an independent-particle absorption spectrum (r2SCAN, shifted to HSE06's gap) run on BaLa2ZnO5 in I4/mcm, #140 finished: calculated absorption onset relative to the band gap = 0.70 eV, birefringence value (Δn) at λ = 589 nm = 0.019, 589 nm refractive index = 2.07
vdW-DF-cx run on HfTeS in P3m1, #156 finished: volume per atom = 25.4 Å³/atom
r2SCANh run on TlPbCuAs2S5 in P-1, #2 (remark: without LO-TO splitting) finished: ω_max(Γ) = 385 1/cm
r2SCAN+rVV10 run on LaIn2Bi in P4/mmm, #123 finished: calculated bandgap = 0.00 eV
r2SCAN+rVV10 run on Ruddlesden-Popper Ba3Zr2S7 in I4/mmm, #139 finished: shear modulus = 35 GPa, Young's modulus (Y) = 88 GPa [measured: Ba3Zr2S7 (P42/mnm): Young's modulus 69 GPa (nanoindentation of a single crystal)]
hybrid DFT (HSE06) run on AgCdAlTe3 in Cm, #8 finished: calculated bandgap = 1.29 eV
Boltzmann equation in PET-MAD, on a structure that the potential relaxed and DFT didn't run on Ge2Te3 in P-31m, temperature: 300 finished: MLIP-BTE average phonon linewidth normalized by frequency at 300 K = 2.30 %, fractional contribution of the wave-like channel to κph at T = 300 K from the BTE using a machine-learning potential (MLP) = 4.00 %, proportion of heat-carrying phonon scattering due to 4-phonon interactions at 300 K (Peierls-Boltzmann equation, machine-learning force field) = 5.0 %, MLIP-BTE mean free path Λ50 at 50% thermal conductivity accumulation at 300 K = 43.3 nm
r2SCAN+rVV10, for the best-conducting or the mean polarisation run on ordered Hg0.2Cd0.8O in I4/m, #87 finished: photon energy at which the interband ε2 reaches 1 for the best-conducting or the mean polarization = 0.47 eV
r2SCAN+U run on cubic strontium manganite finished: total magnetic moment per atom = 0.00 μ_B/atom
a thermal average over PBEsol's bands (fitted to HSE06's) run on Zn2GeSe4 in I-42m, #121 finished: m*_cond (electrons, HSE06 bands) = 0.225 m_e
HSE06+D3 run on Li2CdSnS4 in Pmn2_1, #31 finished: total magnetic moment per atom = 0.00 μ_B/atom
DFT (r2SCAN) run on CdIn2SnAs4 in I-42m finished: ρ = 5.55 g/cc, energy relative to competing phases = 1 meV atom⁻¹, E_coh per atom = 2.87 eV/atom, electronic density of states at the Fermi level N(EF) = 0.00 per eV per atom
DFT (r2SCAN) run on cadmium metaniobate in Pbcn, #60 finished: lattice thermal conductivity along the a axis at 300 K from the Boltzmann transport equation with r2SCAN = 3.79 W/(m K), phonon thermal conductivity along b at 300 K from r²SCAN Boltzmann transport calculations = 3.08 W/(m K), κL along c at 300 K (r2SCAN-BTE) = 5.52 W/(m K), Λ50 at 300 K (phonon BTE, r2SCAN) = 30.9 nm, κL (avg., isotopically pure, 300 K, r2SCAN-BTE) = 4.17 W/(m K), 4ph scattering rate Γ_4ph normalised by the total rate for heat-carrying modes at 300 K (BTE with r2SCAN force constants) = 5.0 %
linear response in PBEsol run on LaMoGe3 in P6_3/mmc, #194 finished: electron-phonon mass enhancement parameter λ = 0.42
DFT (r2SCAN) run on CsMg4P3 in P4/mmm, #123 finished: volume per atom = 25.3 Å³/atom
DFT (r2SCAN) run on orthorhombic bismuth ferrite finished: bulk modulus = 181 GPa [measured: BiFeO3 (R3c): bulk modulus 100 GPa (powder, synchrotron XRD in a diamond anvil cell at room temperature)]
DFT (r2SCAN) run on Sr2Ti3O8 in Cmmm finished: formation energy from the elements = -3.38 eV/atom
r2SCAN+rVV10 run on Sc7Pt2Te2 in Imm2, #44 finished: shear modulus = 39 GPa, Young's modulus (Y) = 101 GPa
DFT (r2SCAN) run on GdAlO3 perovskite in Pnma (remark: without LO-TO splitting) finished: ω_max(Γ) = 748 1/cm
r2SCAN, quasi-harmonic to first order run on Ruddlesden–Popper Ba3Zr2O7 finished: average linear CTE at 300 K (r2SCAN) = 8.7 ppm/K, mean linear CTE (300–1000 K, r2SCAN) = 9.5 ppm/K, mode-averaged Grüneisen parameter at 300 K calculated with the r²SCAN functional = 1.52, r2SCAN thermal pressure coefficient at 300 K = 3.31 MPa/K, r2SCAN lattice thermal expansion coefficient (1/a)(da/dT) at 300 K = 7.7 ppm/K, r2SCAN lattice thermal expansion coefficient (1/b)(db/dT) at 300 K = 7.7 ppm/K
r2SCAN+rVV10 run on CsNa2AsO4 in P21/m finished: total magnetic moment per atom = 0.00 μ_B/atom
DFT (r2SCAN) run on Pd2AsSe in P2_1/c, #14 finished: volume per atom = 18.2 Å³/atom
r2SCAN+rVV10, with independent particles run on In5Bi2Te in I4/mcm, #140 finished: optical constant k of the film at 193 nm = 1.92, film refractive index at 193 nm = 0.46
DFT (r2SCAN) run on SbSiTe3 in R-3, #148, (0001) surface finished: surface formation energy = 0.04 J m-2